DFT results

With GW (G0W0 from r²SCAN), we obtain for triclinic C9H5N [No. 2] (pressurized to 2 GPa) a calculated band gap of 4.9 eV.
With DFT-LDA, we obtain for orthorhombic MoCo [No. 62] a calculated band gap of 0.0 eV.
With hybrid DFT (HSE06), we obtain for tetragonal CoRh4Ni2Cu [No. 99] a calculated band gap of 0.0 eV.
With DFT (PBEsol), we obtain for tetragonal Y2AuPd3 [No. 99] (+0.5% uniaxial strain parallel to [100]) a calculated band gap of 0.0 eV.
Calculations on InGa2N2Sb [P3m1] with N12-SX yield a calculated band gap of 0.0 eV.
With HSE06+D3, we obtain for tetragonal OCl2 [No. 141] a calculated band gap of 3.2 eV.
Calculations on Y2MnFe3Ge4 [C222] with PBEsol+DMFT yield a calculated band gap of 0.0 eV.
Calculations on VN2S6 [R3] with SOGGA11 yield a calculated band gap of 0.0 eV.
Calculations on rhombohedral Co2CrGaO6 [No. 146] (+0.8% biaxial strain parallel to (0001)) with WC yield a calculated band gap of 0.3 eV.
With GLLB-SC, we obtain for trigonal ordered WS0.5SeTe0.5 [No. 156] (+1.6% biaxial strain parallel to (0001)) a calculated band gap of 0.6 eV.
With hybrid DFT (HSE06), we obtain for MgLa3O [Pm-3m] (-2% uniaxial strain along [001]) a calculated band gap of 0.0 eV.
With DFT (r2SCAN), we obtain for L12 TiIr3 (pressurized to 2 GPa) a calculated band gap of 0.0 eV.
Calculations on tetragonal Fe6NiIrAl8 [No. 139] with PBEsol+DMFT yield a calculated band gap of 0.0 eV.
Calculations on BaSnHf2O6 [Fm-3m] with DFT (r2SCAN) yield a calculated band gap of 3.1 eV.
With HSE12s, we obtain for trigonal Pd3TeSSe4 [No. 156] a calculated band gap of 0.0 eV.
With GFN1-xTB (tight binding), we obtain for monoclinic SnSi4Ge4C [No. 8] (+0.75% biaxial strain parallel to (100)) a calculated band gap of 0.0 eV.
Calculations on MnFe5Al4 [P4/mmm] with TASK yield a calculated band gap of 0.0 eV.
Calculations on monoclinic Cr3Hf2Ta3C8 [No. 10] (+3% uniaxial strain parallel to [001]) with HISS yield a calculated band gap of 0.0 eV.
With hybrid DFT (HSE06), we obtain for tetragonal CaLaFe4Pb4 [No. 123] a calculated band gap of 0.0 eV.
Calculations on orthorhombic In2B2NAs3 [No. 38] (pressurized to 6 GPa) with hybrid DFT (HSE06) yield a calculated band gap of 0.0 eV.
With DFT (r2SCAN), we obtain for trigonal CdZn5Se4Te2 [No. 157] (-0.8% biaxial strain parallel to (0001)) a calculated band gap of 1.5 eV.
With DFT-LDA, we obtain for orthorhombic ordered Cs0.5Rb1.5PtSb2 [No. 38] a calculated band gap of 0.5 eV.
With DFT (r2SCAN), we obtain for orthorhombic Ti4MoGeSi2 [No. 44] (-2.4% biaxial strain parallel to (001)) a calculated band gap of 0.0 eV.
Experimentally, unstrained BaZrN2 (P4/nmm) has a band gap of 1.97 eV (polycrystal, optical absorption edge). With DFT (PBEsol), we obtain for BaZrN2 [R-3m] (-0.8% biaxial strain in the (10-10) plane) a calculated band gap of 0.0 eV.